Simulation summary

compound & space group & case & functional & remark & result & observed \\
\hline
orthorhombic BAl$_{2}$InN$_{3}$P & Amm2 & - & PET-OMat-S (machine-learned potential) & - & mixing energy relative to BAl$_{3}$N$_{3}$P and BIn$_{3}$N$_{3}$P in the Amm2 structure -7.662 meV per atom & - \\
anatase-type TaNO & - & - & HSE & - & calculated energy gap 2.68 eV & TaNO (P21/c): optical gap 2.4 eV (at an unstated temperature, by diffuse reflectance) \\
PbPtO₄ & #109 & at the lattice parameters of SnPtO₄ & DFT-LDA & - & calculated energy gap 0.73 eV & - \\
KRb₃Ag₂Sb₂ & #6 & - & GGA-PBEsol & - & V/N 35.7 Å3/atom & - \\
monoclinic MgCu$_{2}$SiSeTe$_{3}$ & Cm & (001) biaxial strain, ε = +2.25% & PET-MAD-S 1.6 (machine-learned potential) & - & strain energy 4.905 meV per atom; average in-plane stress (tensile positive) 1.308 GPa & - \\
tetragonal BeS (beryllium monosulfide) & P4$_{2}$/mnm & - & HISS & doubtful: it includes the strain energy of another functional's geometry & energy relative to wurtzite 54.41 meV per atom & - \\
rhombohedral ordered SrTe$_{0.25}$Se$_{0.75}$ & R-3m & - & PET-OMat-S+D3(BJ) (machine-learned potential) & - & E$_{form}$ -2.02 eV atom⁻¹ & - \\
tetragonal intermetallic KNaMg$_{2}$Bi$_{2}$ & P4mm & - & B3LYP & - & calculated minimum direct band gap 1.087 eV & - \\
tetragonal intermetallic CaMgZn$_{2}$Al & I-4m2 & +1.5% (001) biaxial strain, out-of-plane dimension fixed & SOGGA & - & DOS near E$_{F}$ (about ±0.2 eV) 0.490 states/eV per atom; strain energy 3.012 meV per atom; average in-plane stress (tensile positive) 1.708 GPa & - \\
orthorhombic InSbS$_{3}$ & Pmn2$_{1}$ & - & r2SCAN+D3(BJ) & - & E$_{form}$ -0.53 eV atom⁻¹ & - \\
cubic intermetallic Ti$_{3}$Ga & Pm-3n & - & HSE & doubtful: it includes the strain energy of another functional's geometry & E$_{form}$ -0.29 eV atom⁻¹ & - \\
trigonal potassium lithium iridium hydride K$_{2}$LiIrH$_{6}$ & P-3m1 & - & MACE-MPA-0 (machine-learned potential) & - & V/N 14.0 Å3/atom & - \\
r-boron nitride & R3m & (0001) biaxial strain, ε = -0.75% & HSE & - & calculated minimum direct band gap 6.180 eV & BN (hexagonal (layered), P63/mmc): smallest direct gap 6.42 eV (film, 300 K, photocurrent excitation spectroscopy) \\
tetragonal intermetallic AuAgSn$_{4}$ & P4/mmm & - & WC & - & V/N 25.3 Å3/atom & - \\
cubic Cu$_{3}$Ge (tricopper germanide) & Pm-3m & - & WC & - & V/N 12.2 Å3/atom & - \\
monoclinic KNa$_{2}$PO$_{3}$S & Cm & (001) biaxial strain, ε = -1.5% & MACE-MPA-0 (machine-learned potential) & - & V/N 16.9 Å3/atom & - \\
tetragonal silver indium tin selenide AgInSnSe$_{4}$ & I-4 & - & r²SCAN & - & density 5.435 g cm⁻³; mean nearest-neighbour distance 2.581 angstrom; unit-cell parameter a 5.939 angstrom; unit cell dimension c 11.39 angstrom; average distance from the Se site to its 3 nearest neighbors 2.613 angstrom & - \\
CaTiPt2Sn & I-4m2 & - & GGA-PBEsol & without LO-TO splitting & highest-frequency Γ mode without LO–TO splitting 243 cm^-1 & - \\
trigonal Al$_{3}$PSb$_{2}$ & P3m1 & - & SevenNet-l3i5 (machine-learned potential) & without LO-TO splitting & highest-frequency Γ mode without LO–TO splitting 394 cm^-1 & - \\
monoclinic In$_{3}$Ga$_{4}$PAs$_{6}$ & Cm & - & r²SCAN & - & hole conductivity effective mass (directional harmonic mean) 0.094 m_e & - \\
cubic ordered Na$_{2}$Se$_{0.25}$S$_{0.75}$ & Pm-3m & - & HSE & - & calculated energy gap 3.40 eV & - \\
CaAl2Si2-type BaMg2As2 & P-3m1 & - & r²SCAN & - & V/N 27.0 Å3/atom & - \\
SmSb₂O₄Br & P4/mmm, No. 123 & - & HSE & - & magnetization M 0.62 μ_B/atom & - \\
Ba2SeH2 & I4/mmm & -0.5% biaxial strain in the (100) plane & WC & - & V/N 23.2 Å3/atom & - \\
orthorhombic hafnium niobium silicide HfNbSi & Ima2 & in the HfWSi lattice & r²SCAN & - & mean nearest-neighbour distance 2.609 angstrom; average distance from the Nb site to its 4 nearest neighbors 2.640 angstrom & - \\
orthorhombic intermetallic Ir$_{2}$AgZn$_{4}$ & Cmmm & - & GGA-PBEsol & - & V/N 15.1 Å3/atom & - \\
tetragonal rubidium iron bromide Rb$_{2}$FeBr$_{4}$ & I4/mmm & - & GGA-PBEsol & not the ground state & magnetization M 0.57 μ_B/atom & - \\
orthorhombic sodium lead bromide Na$_{2}$PbBr$_{4}$ & Cmmm & - & GGA-PBEsol & - & electron effective mass 0.53 m_e & - \\
trigonal CsRb$_{2}$At$_{3}$ & P-3m1 & - & LDA (VWN) & - & calculated minimum direct band gap 2.765 eV & - \\
rhombohedral ordered Si$_{0.5}$Ge$_{0.5}$ & R-3m & (11-20) biaxial strain, ε = +3% & GFN1-xTB (tight binding) & without LO-TO splitting & highest-frequency Γ mode without LO–TO splitting 408 cm^-1 & Si0.5Ge0.5 (diamond-type random alloy, Fd-3m): highest zone-centre phonon 490 cm⁻¹ (film, 300 K, Raman scattering) \\
orthorhombic rubidium potassium palladium bromide RbKPdBr$_{4}$ & Pmmm & - & r²SCAN & - & electron effective mass 0.88 m_e & - \\
C11b Cr$_{2}$Al & - & (110) biaxial strain, ε = -0.8% & r²SCAN & - & relative change in the (110) interplanar spacing 0.505 % & - \\